Calculated properties

DFT (LDA) gives alpha-Ga2O3 in R-3c (+1.5% axial strain along [1-100] at fixed cross-section) a m_e* of 0.23 m_0. Measurements on Ga2O3 (alpha (corundum, rhombohedral), R-3c) find an electron mass of 0.297 m_e (film, in the basal plane, infrared ellipsometry).